Computed values

1. tetragonal chalcocite (cuprous sulfide): r2SCANh volume 14.7 Å^3/atom [experimental value: volume 15.02 Å³/atom (diffraction)]
2. wurtzite beryllium selenide: r2SCAN for the defects, against the other code's G0W0 band edges p-type pinning level above the G0W0 valence band edge -0.13 eV, n-type pinning energy below the G0W0 conduction band minimum 1.11 eV